{"formula": "trigonal ordered HfS1.5Se0.5", "sg": "P3m1, trigonal", "case": "+1.5% biaxial strain in the (0001) plane", "xc": "PBE+D3(BJ)", "electron band mass [mₑ]": 0.63}
{"formula": "rhombohedral ordered Al1.5Ga0.5O3", "sg": "R3, rhombohedral", "xc": "MACE-MPA-0 (machine-learned potential)", "atomic volume [Å³/atom]": 9.0}
{"formula": "trigonal indium yttrium aluminum nitride InY3Al2N6", "sg": "P3m1, trigonal", "xc": "PBEsol", "harmonic mean of the directional hole effective masses [mₑ]": 0.486}
{"formula": "anatase (titanium dioxide)", "case": "+1% biaxial strain in the (001) plane", "xc": "GW (G0W0 from PBE)", "computed bandgap energy [eV]": 3.45, "observed": "unstrained TiO2 (I41/amd): band gap 3.4 eV"}
{"formula": "Heusler MnNi2Ge", "sg": "Fm-3m, cubic", "case": "-1.5% uniaxial strain along [001]", "xc": "optB88-vdW", "computed bandgap energy [eV]": 0.00}
{"formula": "cubic ordered Hf0.75Ti0.25O2", "sg": "Pm-3m, cubic", "xc": "r2SCAN", "mass density [g/cc]": 9.551, "mean nearest-neighbour distance [angstrom]": 2.139, "unit-cell parameter a [angstrom]": 4.982, "avg. NN distance at the Ti site (8 neighbors) [angstrom]": 2.130}
{"formula": "orthorhombic Al3PAs2", "sg": "Cmc21, orthorhombic", "xc": "HSE06", "computed min. direct gap [eV]": 2.758}
{"formula": "orthorhombic ZnHgSTe", "sg": "Pmm2, orthorhombic", "case": "+3% shear strain between [100] and [001]", "xc": "PBEsol", "lowest zone-center optical phonon frequency (negative if imaginary) [cm^-1]": 31.50}